First-principles data

As measured, YMoB4 (Pbam) has a volume of 10.51 Å³/atom (diffraction). When YMoB<sub>4</sub> (space group Pbam) is calculated with r2SCAN+rVV10, the volume per atom is 11 Å³ per atom.
We ran r2SCAN+rVV10 on BaRh4Sb12 (space group Im-3) and found that its volume per atom is 24 Å³ per atom.
In experiments on Y3Au2 (P4/mbm), the volume is 25.38 Å³/atom (293 K, diffraction). When Y<sub>3</sub>Au<sub>2</sub> (space group P4/mbm) is calculated with r2SCAN meta-GGA, the volume per atom is 25 Å³ per atom.
When Sc<sub>4</sub>Mg (space group I4/mmm) is calculated with r2SCAN+rVV10, the volume per atom is 24 Å³ per atom.